BaAlBO$_{3}$F$_{2}$ in P6$_{3}$/m; r2SCAN; unit-cell edge length a: 4.886 angstrom; c-axis lattice parameter: 9.375 angstrom; density ρ: 4.473 g/cm3; ⟨d$_{NN}$⟩: 1.728 angstrom [measured: a = 4.882, c = 9.398 Å (diffraction)]
PbB$_{2}$ZrS$_{3}$O$_{3}$ in P1; N12; one-third of the trace of the high-frequency dielectric tensor: 5.756; polarization-averaged long-wavelength refractive index: 2.399
HfPt$_{2}$Si$_{2}$ in I4/mmm; r2SCAN; frequency of the lowest Γ-point optical mode (negative values denote imaginary frequencies): -72.49 cm⁻¹
Mg3HgZn4S8 in P3m1; r2SCAN; average volume per atom: 21 Å³/atom
HfRhNiCu in Pmmm; r2SCAN+rVV10; calculated energy band gap: 0.0 eV
rubidium dichloroiodate (RbICl$_{2}$) in R$\bar{3}$m; rMS-RPBEl; effective mass of electrons: 1.58 m0
Sc$_{3}$Rh$_{2}$Pt in P4/mmm; SCAN (remark: doubtful); density of electronic states g(E) within roughly 0.2 eV on either side of the Fermi level: 0.409 states/eV per atom
PdAg in Pm$\bar{3}$m; LDA; mean carrier speed at the Fermi energy: 4.058 10⁵ m/s
Mg$_{2}$Ga$_{2}$O$_{5}$ in R3m; PBEsol; E$_{f}$: -2.3 eV per atom
MgLa$_{2}$Zn in P4/mmm; PBEsol; calculated energy band gap: 0.0 eV
Sc2H2O2SeS in Pm; PBEsol; average volume per atom: 15 Å³/atom
TaPt3 in Fmmm; LDA; average volume per atom: 15 Å³/atom [measured: TaPt3 (Pmmn): volume 15.39 Å³/atom (diffraction)]